DFT results

Within DFT-PBEsol, SnGe2Se2Te [Cmc21] (remark: without LO-TO splitting) is found to have a highest optical phonon frequency at Γ of 171 cm⁻¹.

Within r2SCAN+SOC, La3Pt2CuIn3 [P-62m] is found to have an electronic density of states near the Fermi level (within about 0.2 eV) of 0.556 states/eV per atom.

Within vdW-DF, the (010) facet of LaTaN2O [Pbcm] (11.2 Å film) (remark: doubtful: it includes the strain energy of another functional's geometry) is found to have a surface energy σ of 1.41 J m-2.

Within MS0, the (001) facet of SnGe5 [P21/m] (10.1 Å film, hydrogen-capped) is found to have a calculated minimum direct band gap of 0.297 eV.

Sc2HfCu [P4/mmm] was studied in DFT-PBEsol, where its C13 equals 67.19 GPa, its C33 equals 118.2 GPa, its C44 equals 58.55 GPa, its Voigt-Reuss-Hill Poisson ratio ν_VRH equals 0.283, its aggregate compressional wave velocity V_P equals 4.512 km/s and its polycrystalline shear wave velocity equals 2.482 km/s.

A two-dimensional (2D) nanosheet of 16H polytype of cadmium iodide [P63mc] (2 layers) was studied in HLE16, where its VBM depth below vacuum equals 8.06 eV.

Within HISS, the (001) surface of TiPd2 [I4/mmm] (8.6 Å film) (remark: doubtful: it includes the strain energy of another functional's geometry) is found to have a surface energy σ of 1.83 J m-2.

Within r2SCAN+rVV10, the (11-20) facet of CrRu3 [P-6m2] (5.3 Å film) is found to have a surface energy σ of 3.54 J m-2.

Gallium at the zinc position (site 2 of 5) in MgZn5Te6 [P3m1] (1 in 15) was studied in DFT (r2SCAN), where its ΔE_sub equals 1.27 eV.

Within DFT (r2SCAN), a neutral F vacancy (2-fold site) in FrTl2F7 [Cmmm] (30-atom cell) is found to have a mean outward relaxation of the nearest neighbours around the defect of 0.375 Å and a maximum host-atom displacement Δr_max of 0.511 Å.

Within hybrid DFT (HSE06), selenium at the iodine position in a sheet of CaTlTeI (1 in 9) is found to have a calculated widest band gap in the vicinity of the Fermi level of 1.998 eV, a calculated HOMO-LUMO gap of 0.879 eV, a net spin magnetization integrated over the cell of 1 μB and a maximum spin magnetic moment on a single atom of 0.593 μB.

The (110) facet of SnGe3 [Pmm2] (10.6 Å film, hydrogen-capped) was studied in HSE12s, where its calculated band gap equals 1.36 eV.

The (110) facet of Ti2WCu [P4/mmm] (8.9 Å film) was studied in hybrid DFT (HSE06), where its calculated band gap equals 0.00 eV.

Within DFT-PBEsol, the (11-20) facet of AuGaS2 [R-3m] (3.6 Å film) is found to have a calculated minimum direct band gap of 2.289 eV.

Lutetium at the calcium position in CaCu2O4 [I41/a] (1 in 4) was studied in hybrid DFT (HSE06), where its calculated widest band gap in the vicinity of the Fermi level equals 1.838 eV and its calculated HOMO-LUMO gap equals 0.000 eV.

The (100) facet of MgAg2GeS4 [I-4] (14.1 Å film) was studied in vdW-DF3-opt2, where its electron affinity χ equals 5.09 eV.

Si4C3Ge [Pm] was studied in SCAN, where its calculated band gap equals 0.00 eV.

Experimentally, undoped Gd2O3 (Ia-3) has a band gap of 5.4 eV (at an unstated temperature). Hafnium at the gadolinium position in hexagonal gadolinium oxide (1 in 12) was studied in hybrid DFT (HSE06), where its calculated widest band gap in the vicinity of the Fermi level equals 5.027 eV, its calculated HOMO-LUMO gap equals 0.000 eV, its net spin magnetization integrated over the cell equals 78 μB and its maximum spin magnetic moment on a single atom equals 6.891 μB.

Sr2ZnO3 [C2/c] was studied in DFT-PBEsol, where its compression modulus equals 88 GPa.

Within DFT-PBEsol, a neutral vanadium-on-tungsten antisite in Zr2V3W [R-3m] (24-atom cell) is found to have an electronic density of states near the Fermi level (within about 0.4 eV) of 1.523 states/eV per atom.

Within r2SCAN+D3(BJ), a neutral S vacancy (site 3 of 3) in Ba2ThCu2S5 [C2/m] (30-atom cell, from the pure elements) is found to have a defect formation energy of 4.70 eV.

Within DFT-PBEsol, the (100) facet of SmMnSi [P4/nmm] (5.9 Å film) is found to have a work function of 2.96 eV.

Within BLYP, the (10-10) facet of Y3NiZn2Al3 [P-62m] (18.0 Å film) is found to have an electronic density of states near the Fermi level (within about 0.2 eV) of 0.756 states/eV per atom.

The (11-20) facet of SrMgCu2Ga2 [P-3m1] (4.3 Å film) was studied in DFT (r2SCAN), where its electronic density of states near the Fermi level (within about 0.2 eV) equals 0.302 states/eV per atom.